At the DFT-r2SCAN level, Ni3VW2O12 (P2/c) shows a shear modulus of elasticity of 76 GPa and an elastic modulus of 197 GPa.

According to DFT-r2SCAN, BaSi2 (P6/mmm) has a volume of 25.2 Å³/atom. As measured, it has a volume of 26.87 Å³/atom (diffraction).

At the r²SCAN+rVV10 level, TiSe5 (Cmcm) shows a volume of 24.4 Å³/atom.

At the r²SCAN+rVV10 level, Cs4TeO5 (No. 79) shows a formation energy per atom of -1.61 eV per atom.

At the a fit to the RPA's screening (on r²SCAN's bands) level, Bi4MgO9 (No. 13) shows a screening parameter μ of 1.31 Å⁻¹.

At the DFT-r2SCAN level, WO3 (P2/c) shows a theoretical density of 4.48 g/cm3, a ΔE vs. competing phases of 86 meV per atom and a cohesive energy Ec of 6.35 eV per atom. When WO3 (P21/c) is measured, the cohesive energy is 2439.8 kJ/mol (atomisation enthalpy at 298 K). When WO3 (monoclinic, P21/c) is measured, the density is 7.2 g/cm³.

At the DFT-r2SCAN level, the Ir3B(0001) surface (No. 194) (slab: large) shows an E_ads(N) from r2SCAN of -1.11 eV, an E_ads(O) from r2SCAN of -0.09 eV and a nitrogen adsorption energy minus oxygen adsorption energy with the r2SCAN meta-GGA functional of -1.02 eV.

At the RPBE level, LaIr3B (Cm) shows a DFT-RPBE adsorption energy E_ads of N of -0.72 eV.

According to DFT-r2SCAN, W9PbAs2 (P4/mmm) has a volume of 17.2 Å³/atom.

According to DFT-r2SCAN, AlP (No. 223) has a high-frequency dielectric constant ε∞ (r2SCAN) of 5.98. In experiments on AlP (zinc-blende, F-43m), the electronic permittivity is 7.5.

According to r²SCAN+rVV10, ZrCl4 (No. 18) has a bulk modulus of 14 GPa.

At the r²SCAN+U level, LuTiO3 (Pnma) shows a theoretical density of 7.97 g/cm3 and a ΔE vs. competing phases of -10 meV per atom.

At the DFT-r2SCAN level, Mg2Zr3Zn2 (I4/mmm) shows a net spin moment of 0.00 μ_B/atom.

At the DFT-PBEsol level, the BaPtSi(210) surface (No. 198) shows a workfunction of 3.19 eV.

According to DFT-r2SCAN, LiLaNi (No. 62) has a formation energy per atom of -0.11 eV per atom.

At the DFT-r2SCAN level, MgZnAs4 (No. 22) shows a bulk modulus of 48 GPa.

At the DFT-r2SCAN level, NiIr3O6 (No. 10) shows a volume of 11.0 Å³/atom.

According to DFT-r2SCAN, the (0001) surface of AlRhO3 (P63/mmc) has an E_vac − E_VBM of 5.62 eV.

According to DFT-r2SCAN, Sc2VO4(PO4) (No. 119) has a formation energy per atom of -3.14 eV per atom.

According to DFT-r2SCAN, Y2PdSn6 (No. 65) has a formation energy per atom of -0.55 eV per atom.

At the DFT-r2SCAN level, BaNbF7 (No. 205) shows a volume of 13.5 Å³/atom.

At the DFT-r2SCAN level, PtGeTe (No. 198) shows a theoretical density of 10.52 g/cm3 and a cohesive energy Ec of 4.42 eV per atom.

At the DFT-HSE06 level, RbTaTeO6 (No. 74) shows a calculated min. direct gap of 4.68 eV, a theoretical density of 6.01 g/cm3 and a ΔE vs. competing phases of -92 meV per atom.

At the r²SCAN+rVV10 level, Li2NiTeO6 (No. 163) shows a theoretical density of 5.03 g/cm3, a ΔE vs. competing phases of -36 meV per atom and a cohesive energy Ec of 4.31 eV per atom.